Simulation summary

Na6OSe2 in No. 164, constrained to the Na6OTe2 lattice by HSE06 => calculated band gap 1.96 eV
CdHgZnTe3 in Imm2 by SCAN => calculated band gap 0.33 eV
YC2 in No. 69 by optPBE-vdW => calculated band gap 0.00 eV [expt.: YC2 (I4/mmm): band gap 0 eV (a metal, no gap)]
SnGe2Si5 in P-42m, +1% uniaxial strain along [001] by r2SCAN0 => calculated band gap 1.47 eV
InAl2N3 in No. 156, biaxial ε_∥ = +1.5%, (10-10) plane by HSE06 => calculated band gap 1.96 eV
YSc4InN6 in No. 156 by AM05 => calculated band gap 0.33 eV
Ag2CuNbTe4 in No. 111 by HSE06 => calculated band gap 1.57 eV
HgGa4Sb4Te in No. 160, -2% axial strain in the [11-20] direction by r2SCAN+SOC => calculated band gap 0.00 eV